Simulation summary

At the RPBE level, monoclinic FeCrSi2 (P21, no. 4) shows a density of states within about 0.2 eV of the Fermi energy of 0.818 states/eV per atom, an electron spin polarization in an energy window around E_F of -7.50 % and a maximum local spin moment of 0.591 μB.
According to LDA, orthorhombic TaV7N8 (Fmm2, no. 42) has an average volume per atom of 8.6 A^3/atom.
At the PET-OMAD-S (machine-learned potential) level, hexagonal LiCuSb (P63mc, no. 186) shows a modulus of rigidity (Hill average) of 24.16 GPa, an isotropic Young's modulus in the Voigt–Reuss–Hill (VRH) scheme of 64.63 GPa, an elastic stiffness constant C11 of 114.5 GPa, an elastic stiffness constant C12 of 53.65 GPa, an elastic stiffness constant C13 of 45.54 GPa and an elastic stiffness constant C33 of 86.39 GPa.
According to MACE-MPA-0 (machine-learned potential), Pb2RuHfO6 (I4/m) has a wavenumber of the lowest-lying optical phonon at the Brillouin zone centre (negative if imaginary) of -43.63 1/cm.
At the r2SCAN level, rhombohedral NaNbN2 (R-3m, no. 166) (+2% uniaxial strain along [1-100]) shows an a-axis lattice constant of 3.169 Å, a c of 16.80 Å, a ρ_calc of 4.966 g/cm^3, a mean distance to the closest neighbouring atom of 2.205 Å, a shortest center-to-vertex distance in the N coordination polyhedron of 2.109 Å and a longest N bond length in the first coordination shell of 2.134 Å. Experiment gives unstrained NaNbN2 (R-3m) a = 3.144, c = 16.942 Å (single crystal, single-crystal diffraction).
According to PBEsol, GaScN2 (P3m1) (on the lattice of GaAlN2) has an ε(0) of 10.8.
At the PBE level, a 2D form of ScInSe2Te shows a calculated smallest valence-to-conduction band gap at the same k-point of 1.079 eV.
At the LDA level, WPtTe4 (P2/m) shows a density of states within about 0.2 eV of the Fermi energy of 0.595 states/eV per atom.
According to MACE-MPA-0 (machine-learned potential), BaMgSe2 (R-3m) has an average volume per atom of 28.4 A^3/atom.
At the RPBE level, tetragonal Sr2TiRuO6 (P4/mmm, no. 123) (-2.25% biaxial strain in the (001) plane) shows a density of states within about 0.2 eV of the Fermi energy of 0.317 states/eV per atom.
According to r2SCAN, monoclinic Pb3Sn (C2/m, no. 12) has a B_0 of 45 GPa.
At the PBE level, Ta2Co3Sb4 (P63/mmc) shows an a-axis lattice constant of 8.772 Å and a c of 5.435 Å.
At the PBE level, tetragonal CaMnSO2 (P4/mmm, no. 123) (at 2 GPa) shows a magnetic moment of 0.00 μB per atom.
According to BLYP, rhombohedral Si7C3 (R3m, no. 160) (+1.5% biaxial strain in the (0001) plane, other dimensions held) has a calculated bandgap of 0.00 eV.
According to r2SCAN, Pt (Fm-3m) has an average volume per atom of 15.3 A^3/atom. When it is measured, the volume is 15.08 Å³/atom (diffraction).
At the SevenNet-l3i5 (machine-learned potential) level, trigonal InAl2Sb3 (P3m1, no. 156) (-0.5% uniaxial strain along [0001]) shows a wavenumber of the lowest-lying optical phonon at the Brillouin zone centre (negative if imaginary) of 31.77 1/cm.
According to r2SCAN, orthorhombic Nb2O5 (Cmmm, no. 65) (+1% uniaxial strain along [001]) has an average volume per atom of 13.9 A^3/atom. In experiments on unstrained Nb2O5 (C2/c), the volume is 11.91 Å³/atom (diffraction).
According to r²SCAN+D3(BJ), Y2CdS4 thiospinel (+0.5% biaxial strain in the (001) plane) has a mean high-frequency relative permittivity of 5.513 and an orientationally averaged refractive index in the long-wavelength limit of 2.348.
At the PET-OMat-S (machine-learned potential) level, cubic ZrSi (Fm-3m, no. 225) shows an average volume per atom of 19.7 A^3/atom. Experiment gives ZrSi (Cmcm) a volume of 17.49 Å³/atom (diffraction).
At the vdW-DF2 level, cubic RuCuAl (F-43m, no. 216) (+3% biaxial strain in the (111) plane, other dimensions held) shows a calculated bandgap of 0.00 eV.
At the PBEsol level, cubic CdO (F-43m, no. 216) shows a B_0 of 105 GPa. As measured, CdO (Fm-3m) has a bulk modulus of 147 GPa (powder, high-pressure X-ray diffraction).
According to r²SCANh, SnO2 (P42/nmc) has a calculated smallest valence-to-conduction band gap at the same k-point of 2.526 eV. Measurements on SnO2 (P42/mnm) find a band gap of 3.6 eV (300 K, optical).
According to PBE, ZrCo3B2 (P6/mmm) has a ρ_calc of 7.757 g/cm^3, a mean distance to the closest neighbouring atom of 2.191 Å, an a-axis lattice constant of 4.845 Å, a c of 3.050 Å and an avg. NN distance at the Zr site (20 neighbors) of 2.862 Å. As measured, ZrCo3B2 (P6/mmm) has a = 4.863, c = 3.043 Å (diffraction).
At the PBE level, Ba2HfZrO6 (P4/mmm) shows an elastic stiffness constant C33 of 299.2 GPa and an elastic stiffness constant C44 of 86.44 GPa.
At the SevenNet-0+D3(BJ) (machine-learned potential) level, Th2N2Se (I4/mmm) shows a wavenumber of the lowest-lying optical phonon at the Brillouin zone centre (negative if imaginary) of 55.40 1/cm.
At the PBEsol level, monoclinic PtPd2NiSi4 (Pm, no. 6) (+1% biaxial strain in the (010) plane) shows an a-axis lattice constant of 5.494 Å, a lattice constant b of 3.420 Å, a c of 5.995 Å, a ρ_calc of 8.533 g/cm^3, a mean distance to the closest neighbouring atom of 2.381 Å and a shortest center-to-vertex distance in the Ni coordination polyhedron of 2.353 Å.
According to LDA, Ga2AlP3 (P3m1) has an average volume per atom of 20.1 A^3/atom.
At the PBE level, orthorhombic Mo4IrPt3 (Pmm2, no. 25) shows a density of states within about 0.2 eV of the Fermi energy of 0.585 states/eV per atom.
According to HSEsol, a 2D form of HfS3 has a calculated bandgap of 1.85 eV.
At the PET-OMat-S (machine-learned potential) level, hexagonal Hf4GaN3 (P63/mmc, no. 194) shows a ΔH_f of -1.49 eV atom⁻¹.
According to MACE-MPA-0 (machine-learned potential), RbKLa2Te4 (C2/m) (+0.5% uniaxial strain along [001]) has an elastic strain energy of 0.139 meV/atom and a stress along the uniaxial loading direction (positive for tension) of 0.219 GPa.
At the RPBE level, In2Cu (P-3m1) (remark: doubtful: it includes the strain energy of another functional's geometry) shows a ΔH_f of 0.11 eV atom⁻¹.